Simulation summary

According to CHGNet 0.3.0 (machine-learned potential), Pt3Pd (Cmmm) (-1% uniaxial strain along [100]) has a volume of 15.6 Å³/atom.

At the PBE level, orthorhombic PbSiGe₂ (Pmm2) (-0.8% uniaxial strain along [100]) shows a volume of 27.4 Å³/atom.

At the r2SCAN level, monoclinic LuNbO₄ (P2/c) shows a volume of 11.8 Å³/atom.

According to PET-OMat-S (machine-learned potential), Ta2Al3C4 (P63/mmc) has a volume of 11.3 Å³/atom.

According to PET-OMat-S (machine-learned potential), GaAlNP (P3m1) (+1.2% uniaxial strain along [11-20]) has a volume of 16.0 Å³/atom.

According to SevenNet-l3i5 (machine-learned potential), hexagonal ordered Ge₀.₅Si₀.₅O₂ (P6₃mc) has a volume of 19.1 Å³/atom.

At the SCAN level, rhombohedral Hf₃Ti₄N₇ (R-3m) shows a volume of 10.3 Å³/atom.

According to PET-MAD-S 1.6+D3(BJ) (machine-learned potential), rhombohedral Sb₂Te₃ (R-3m) (+2% biaxial strain in the (0001) plane) has a volume of 33.4 Å³/atom. In experiments on unstrained Sb2Te3 (R-3m), the volume is 31.24 Å³/atom (diffraction).